First-principles data

The Br_Te defect in InTe (No. 140) (1/16 substitution) was studied in PBEsol, where its ⟨d⟩ from the doped site to its 2 NNs equals 2.822 Å and its relative variation of the volume per atom equals -0.263 %.
Within PBEsol, the TaHgS2(11-20) surface (No. 166) (8.3 Å thin film) is found to have a surface energy γ of 0.6 J/m^2.
Pr2TiAlO6 (R-3) was studied in PBE, where its E_f equals -3.2 eV atom⁻¹.
Within PBE+D3(BJ), the In3PAsSb(100) surface (No. 44) (8.9 Å thin film) is found to have an ionisation energy of 4.7 eV.
Within RPBE+D3, a 2D slab of SnSSe (No. 156) (1 ML) is found to have a theoretical lowest direct band-gap energy E_dir of 1.510 eV.
Within PBE, a 2D slab of MoAsF (No. 160) (layer count 3) is found to have a theoretical lowest direct band-gap energy E_dir of 0.666 eV.
Within r2SCAN, the (110) surface of BaZnF4 (Cmc21) (8.0 Å film) (remark: doubtful: it includes the strain energy of another functional's geometry) is found to have a surface energy γ of 0.6 J/m^2.
1T-VTe2 (No. 164) was studied in LDA, where its net spin moment equals 0.0 μB per atom.
Within r2SCAN, face-centered cubic Pt is found to have a lattice parameter a of 3.940 Å, a density of 21.19 g cm⁻³, a mean nearest-neighbour distance of 2.786 Å and an average distance between Pt and its 12 nearest neighbours of 2.786 Å. In experiments on it, a = 3.924 Å (cubic) and the density is 21.37 g/cm³ (298 K).
Within PBEsol+U, BaCa3Ti4O12 (No. 229) (remark: doubtful: it includes the strain energy of another functional's geometry) is found to have an excess enthalpy over a mechanical mixture of Pm-3m BaTiO3 and Pm-3m CaTiO3 of 6.842 meV per atom.
Within AM05, the PdNiSi2(010) surface (No. 31) (5.3 Å thin film) is found to have a work function φ of 4.8 eV.
Hf2GeSiO8 (No. 5) was studied in PBE, where its lattice parameter a equals 6.828 Å, its b equals 10.59 Å and its c-axis lattice parameter equals 4.828 Å.
The Cd_Mn defect in MnS (No. 166) (1/14 substitution) was studied in r²SCAN0, where its theoretical largest Eg near the Fermi energy equals 3.911 eV, its theoretical energy gap between occupied and unoccupied states equals 3.911 eV, its total spin magnetic moment of the cell equals 5 μB and its maximum site-projected spin moment equals 4.459 μB.
Within revTPSS, Pt4SeS7 (No. 156) (remark: doubtful: it includes the strain energy of another functional's geometry) is found to have an E_f of -0.3 eV atom⁻¹.
ZnCdP2O6 (No. 146) was studied in PBE+D3(BJ) (remark: doubtful: the cell and its end members may not have kept one structure), where its excess enthalpy over a mechanical mixture of R3 CdPO3 and R3 ZnPO3 equals 19.94 meV per atom.
Within PW91, the (100) surface of ScIrSi3 (I4mm) (6.1 Å film) is found to have a work function φ of 4.5 eV.
Within PBEsol, the Pt_Rh defect (next to 12 Rh) in Ru7Rh3 (No. 187) (Pt doping level: 16.7%) is found to have a lattice parameter a of 2.695 Å, a c-axis lattice parameter of 21.43 Å, a ⟨d⟩ from the doped site to its 12 NNs of 2.738 Å and a relative variation of the volume per atom of 0.568 %.
Cu4Br3Cl (No. 215) was studied in PBE+SOC, where its average volume per atom equals 23 Å³/atom.
Sc3Ta3Ga2N2 (No. 38) was studied in PBEsol, where its theoretical bandgap energy equals 0.0 eV.
Within PBEsol+D3(BJ), Cd2ZnCl6 (No. 12) is found to have an effective mass of electrons of 0.36 m0.
The Va_N⁰ defect (site 2 of 2) in In6N2As3Sb (No. 156) (36-atom supercell) was studied in LDA, where its theoretical energy gap between occupied and unoccupied states equals 0.000 eV.
Within PBE, K4HfZrF12 (C2) (remark: doubtful: it includes the strain energy of another functional's geometry) is found to have an excess enthalpy over a mechanical mixture of C2/c K2HfF6 and C2/c K2ZrF6 of 0.019 meV per atom.
ScInN2 (No. 156) was studied in r²SCAN+D3(BJ)-ATM (remark: without LO-TO splitting), where its highest phonon wavenumber at q = 0 (without LO–TO splitting) equals 576 cm^-1.
Within r2SCAN, the hcp Ru(0001) surface (8.5 Å thin film) (remark: doubtful: it includes the strain energy of another functional's geometry) is found to have a surface energy γ of 2.8 J/m^2.
YCl3 (No. 12) was studied in r²SCAN+D3(BJ), where its lattice parameter a equals 6.853 Å, its b equals 11.82 Å, its c-axis lattice parameter equals 6.334 Å, its density equals 2.708 g cm⁻³, its mean nearest-neighbour distance equals 2.640 Å and its angle between the a and c axes of the conventional cell equals 111.0 °. When it is measured, a = 6.92, b = 11.94, c = 6.44 Å (diffraction, on the paper's own axes) and the density is 2.61 g/cm³ (monoclinic, 298 K, X-ray density).
Within PBE+D3(BJ), the (100) surface of CsKH2F4 (I422) (11.9 Å film) (remark: doubtful: the cells may differ in a second way, such as a distortion that only some of them made, so their differences needn't come from the stated change) is found to have an electron affinity (EA) of 1.1 eV.
Within HSE06, the (100) surface of rutile GeO2 (P42/mnm) (11.2 Å film) is found to have an ionisation energy of 9.7 eV.
Within RPBE, a film with its surfaces parallel to the (10-10) planes of SnCu (approx. thickness 11 Å, Bi instead of the outermost Sn) (remark: doubtful) is found to have a DOS within ~0.2 eV of EF of 0.396 states/eV per atom.
Within PBEsol, Ge2Sb2S2Te3 (No. 8) is found to have an E_f of -0.1 eV atom⁻¹.
Within PBE, the vacancy-ordered double perovskite Rb2WCl6(111) surface (22.7 Å thin film) (remark: doubtful: it includes the strain energy of another functional's geometry) is found to have a surface energy γ of 0.1 J/m^2.
the TiSiO4(110) surface (No. 44) (14.6 Å thin film) was studied in PBEsol, where its ionisation energy equals 6.3 eV.
w-BN (+2.4% biaxial strain in the (0001) plane) was studied in LDA, where its theoretical largest Eg near the Fermi energy equals 5.253 eV and its theoretical energy gap between occupied and unoccupied states equals 5.253 eV. Experiment gives unstrained BN (hexagonal, P63/mmc) a band gap of 5.9 eV.